Computed values

Cd3Zn2S3Se2 (space group R3m) by PET-OMAD-S (machine-learned potential) (remark: without LO-TO splitting) -> highest optical phonon frequency at Γ 325 1/cm
H5As3O10 (space group P-1) by r2SCAN (remark: doubtful: it includes the strain energy of another functional's geometry) -> formation enthalpy -1.18 eV per atom [observed: (As2O5)3(H2O)5 (phase not stated): formation enthalpy -4248.4 kJ/mol (298 K)]
In2Ga3AlAs6 (space group P3m1) by LDA -> calculated ε(lowest unoccupied) − ε(highest occupied) 0.000 eV
NbBiCl (space group P3m1), two-dimensional crystal, 2 layers by LDA -> cleavage energy 0.13 J m-2
WTe2, V_W[0] center in a sheet, 36-atom cell by LDA -> net spin magnetization integrated over the cell 2 μ_B, largest local spin magnetic moment μ_spin 0.086 μ_B
TiPt3 (space group Cmmm), Zr_Ti center, under -0.5% of biaxial strain in the (110) plane, 25% Zr by r2SCAN -> average DOS within approximately ±0.4 eV of the Fermi level 0.415 states/eV per atom
Cs2MnH5F (space group I4mm) by revPBE -> largest local spin magnetic moment μ_spin 2.880 μ_B
Si5C2Ge3 (space group I-4m2) by MACE-MPA-0 (machine-learned potential) (remark: doubtful: it relaxed to a cell whose proportions differ from the given one's by over 8%) -> Voigt–Reuss–Hill shear modulus 35.28 GPa, VRH-averaged elastic modulus E 93.99 GPa, C11 116.7 GPa, C12 64.28 GPa, C13 87.00 GPa, C33 155.6 GPa
SnGe7 (space group R3m), neutral Sn-on-Ge antisite (site 6 of 7), 32-atom cell, Sn-rich by PET-MAD-S 1.6 (machine-learned potential) -> ΔEf 0.21 eV
HfZr2TiO8 (space group C222) by WC -> conduction-band effective mass 0.78 m₀
rhombohedral Sb2Se3 (space group R-3m), two-dimensional crystal, 1 layer by HSE06+D3(BJ) -> ionisation energy 5.73 eV [observed: Sb2Se3 (orthorhombic, Pbnm setting, Pnma): ionisation energy 5.13 eV ((100) face, XPS valence band edge and secondary electron cut-off)]
CrSiTe3, Si_Cr[0] center in a sheet, 30-atom cell by LDA (remark: doubtful: the moment doesn't fit the electron count, so bands are partly filled on this k-mesh) -> net spin magnetization integrated over the cell 14.14 μ_B, largest local spin magnetic moment μ_spin 3.108 μ_B
CdZn2SSe2 (space group Cm) by PET-OMAD-S (machine-learned potential) -> formation enthalpy -0.67 eV per atom
bismoclite (BiOCl), two-dimensional crystal, 3 layers by PBEsol+D3(BJ) -> ionisation energy 7.48 eV
Ga3AlP2As2 (space group Cm), (010) facet, 3.9 Å film by PBE -> EA 3.78 eV
MoPt2-type VNi2, (010) facet, 3.5 Å film by r2SCAN -> calculated band gap Eg 0.00 eV
Sn2PtSSe5 (space group P3m1), Se_Sn[0] center (site 1 of 2), 36-atom cell, from the pure elements by r2SCAN (remark: doubtful: it includes the strain energy of another functional's geometry) -> ΔEf 1.93 eV
SeS (space group P2) by r2SCAN+rVV10 (remark: doubtful: it includes the strain energy of another functional's geometry) -> enthalpy of mixing ΔH_mix with respect to pure P3121 selenium and P3121 sulfur 35.45 meV atom⁻¹
Hf2ZrS2Se4 (space group Cm), As substituting for S, 1 in 6 by r2SCAN+D3(BJ) -> substitutional energy 2.72 eV
Al2PAs (space group P3m1), (11-20) surface, 7.9 Å film by HSE06@PBE -> ionisation energy 6.08 eV
InGaN2 (space group Cm), (010) surface, 5.0 Å film by HSE06@PBE -> calculated band gap Eg 1.63 eV [observed: In0.5Ga0.5N (alloy, wurtzite, P63mc): band gap 1.75 eV (film, 295 K, optical absorption)]
Ge4Si (space group C2/m), H_i[0] center, 30-atom cell, Si-rich by PBE (remark: doubtful: it includes the strain energy of another functional's geometry) -> ΔEf 1.40 eV
cubic Cs2SnBr6, (111) facet, 18.7 Å film by RPBE (remark: doubtful: it includes the strain energy of another functional's geometry) -> surface energy σ -0.01 J m-2
zinc-blende CdSe, (110) facet, 4.3 Å film by RPBE -> EA 3.61 eV [observed: CdSe (P63mc): electron affinity 4.95 eV (approximate value)]